Computed values

ordered BiSbSe1.5S0.5Te [Pm, no. 6], atomically thin sheet, 1-layer slab / PBE+D4 (remark: doubtful) / electron affinity (EA): 4.60 eV
In2AlP3 (10-10) surface [P-3m1, no. 164], 9.8 Å thick layer / PBE / work function: 4.56 eV
NaI, slab model of the (110) surface, thickness ~11 Å, Ag replacing the outermost Na atoms / PBE+D3(BJ) / electron affinity (EA): 4.41 eV
CdMnTe2 [P-3m1], (11-20) surface, 4.1 Å film / PBEsol / calculated energy gap: 0.45 eV [experiment: bulk CdMnTe2 (alloy, F-43m): band gap = 2.2 eV (293 K, optical absorption edge)]